1. K4Mo2O6S2·3H2O in C2/c: G0W0 from r2SCAN least direct gap by G0W0 from r2SCAN 6.06 eV, excess of the least direct gap over the band gap by G0W0 from r2SCAN 0.02 eV
2. Ba2ZrNbO6 in P-6m2, No. 187, start: r²SCAN: G0W0 from r2SCAN least direct gap by G0W0 from r2SCAN 2.48 eV, excess of the least direct gap over the band gap by G0W0 from r2SCAN 0.52 eV
3. Sr3Mg2As2Se2 in R-3m, No. 166, start: r²SCAN: G0W0 from r2SCAN least direct gap by G0W0 from r2SCAN 3.33 eV, excess of the least direct gap over the band gap by G0W0 from r2SCAN 0.57 eV
4. MgHfN2 in I41/amd, start: r²SCAN: G0W0 from r2SCAN least direct gap by G0W0 from r2SCAN 1.94 eV, excess of the least direct gap over the band gap by G0W0 from r2SCAN 0.00 eV
5. Tl2SrO2 in R-3m, No. 166, start: r²SCAN: G0W0 from r2SCAN least direct gap by G0W0 from r2SCAN 2.64 eV, excess of the least direct gap over the band gap by G0W0 from r2SCAN 0.00 eV
6. TaAsO4 in I-4, No. 82, start: r²SCAN: G0W0 from r2SCAN least direct gap by G0W0 from r2SCAN 5.75 eV, excess of the least direct gap over the band gap by G0W0 from r2SCAN 0.02 eV
7. NaCdInI4 in Pnma, No. 62, start: r²SCAN: G0W0 from r2SCAN least direct gap by G0W0 from r2SCAN 3.37 eV, excess of the least direct gap over the band gap by G0W0 from r2SCAN 0.05 eV
8. AcWO4Cl in P21/c, No. 14, start: r²SCAN: G0W0 from r2SCAN least direct gap by G0W0 from r2SCAN 6.32 eV, excess of the least direct gap over the band gap by G0W0 from r2SCAN 0.03 eV
9. BeAl2O4 (beryllium aluminate) in Fd-3m, No. 227, start: r²SCAN: G0W0 from r2SCAN least direct gap by G0W0 from r2SCAN 10.24 eV, excess of the least direct gap over the band gap by G0W0 from r2SCAN 0.00 eV; vs experiment: BeAl2O4 (Pnma): band gap = 9.0 eV (approximate value)
10. Ag4O2N2S in Pna21, No. 33, start: r²SCAN: G0W0 from r2SCAN least direct gap by G0W0 from r2SCAN 2.20 eV, excess of the least direct gap over the band gap by G0W0 from r2SCAN 0.00 eV
11. WSeS (tungsten sulfoselenide) in Pnma, No. 62, start: r²SCAN: G0W0 from r2SCAN least direct gap by G0W0 from r2SCAN 2.07 eV, excess of the least direct gap over the band gap by G0W0 from r2SCAN 0.29 eV; vs experiment: WSeS (alloy, P63/mmc): optical gap = 1.77 eV (1 layer, micro-photoluminescence peak)
12. chalcopyrite zinc germanium nitride, start: r²SCAN: G0W0 from r2SCAN least direct gap by G0W0 from r2SCAN 3.21 eV, excess of the least direct gap over the band gap by G0W0 from r2SCAN 0.00 eV; vs experiment: ZnGeN2 (Pna21): band gap = 3.4 eV (vapor-liquid-solid grown, photoluminescence)